Computed values

formula, space group, system, theory, remark, result, measured
α-sodium tetraborate, P-1, -, "PET-MAD (a learned potential that was trained on r2SCAN), at its own relaxed structure and not DFT's", -, average volume per atom 11 Å^3/atom, volume = 10.13 Å³/atom (diffraction)
rhenium(VII) oxide, P212121, -, "PET-MAD (a learned potential that was trained on r2SCAN), at its own relaxed structure and not DFT's", -, ΔE_f -1.6 eV/atom, formation enthalpy = -1241 kJ/mol
EuKPSe4, P21/m, -, r2SCANh, -, ΔE_f -1.2 eV/atom, -
siderite (FeCO3), R-3c, -, HSE06, -, lattice constant a 4.691 Å; cell parameter along the c axis 15.465 Å, "a = 4.687, c = 15.383 Å (diffraction)"
thiospinel zinc thiochromite, -, -, vdW-DF3-opt2, -, elastic modulus C33 136 GPa; elastic modulus C44 45.0 GPa; elastic modulus C66 45.0 GPa, -
fluorite-type SrCl2, Fm-3m, -, HSE06, -, elastic modulus C33 70.6 GPa; elastic modulus C44 9.3 GPa; elastic modulus C66 9.3 GPa, C44 = 9.72 GPa
trinickel boride, Pnma, -, HSE06+D3, -, ΔE_f -0.2 eV/atom, "formation enthalpy = -88.9 kJ/mol, or -0.23 eV/atom (orthorhombic, 298 K)"
CuNd2BaO5, P4/mbm, -, RPBE, 4f levels left out, computed direct gap E_g^dir 1.00 eV, -
cubic rubidium borohydride, F-43m, -, revTPSS, -, K_0 12 GPa, RbBH4 (Fm-3m): bulk modulus = 14.5 GPa
Sn3Lu5, P63/mcm, -, PBEsol, -, lattice constant a 8.645 Å; cell parameter along the c axis 6.270 Å, -
cubic zinc telluride, -, r2SCAN+rVV10 optimized structure, QSGW with the vertex, -, computed direct gap E_g^dir 2.81 eV, band gap = 2.39 eV (2 K)
CdNa2Ge2Se6, Cc, -, revPBE+D3, -, average volume per atom 26 Å^3/atom, "volume = 27.11 Å³/atom (296 K, diffraction)"